How well do first-principles methods describe MgCu2-type LuAl2?

Superconducting temperature: calculated: isotropic Eliashberg theory in PBEsol 0.2 K; anisotropic Eliashberg theory in r²SCAN 0.1 K; anisotropic Eliashberg theory in PBEsol 0.2 K; r2SCAN meta-GGA 0 K; isotropic Eliashberg theory in r²SCAN 0 K | expt.: 1.02 K (C15 (Cu2Mg type))
Lattice constant a: calculated: DFT (PBE) 7.751 Å; RPBE 7.813 Å; HSEsol 7.693 Å; PBE0 7.739 Å; DFT (PBEsol) 7.673 Å; vdW-DF2 7.811 Å; r²SCAN+rVV10 7.685 Å; MS2 7.688 Å; LAK 7.739 Å; HSE06 hybrid DFT 7.748 Å; B3LYP 7.787 Å; BEEF-vdW 7.739 Å; DFT-LDA 7.59 Å; r2SCAN meta-GGA 7.705 Å | expt.: 7.742 Å (powder XRD); 7.743 Å (X-ray diffraction); 7.744 Å (powder XRD); 7.742 Å (Cu2Mg type)
Density: calculated: r2SCAN meta-GGA 6.65 g/cm³; r²SCAN+rVV10 6.7 g/cm³; DFT (PBE) 6.512 g/cm³; DFT (PBEsol) 6.733 g/cm³ | expt.: 6.552 g/cm³ (X-ray density)